DFT results

crystal & space group & functional & result & experiment \\
\hline
BN & P-6m2 & r2SCAN+rVV10 & volume 8.7 Å³ per atom & BN (F-43m): volume 5.91 Å³/atom (diffraction) \\
GaAlSb2 & R3m & HSE06 hybrid DFT & lowest optical phonon at the zone centre (negative if imaginary) 42.22 cm⁻¹ & - \\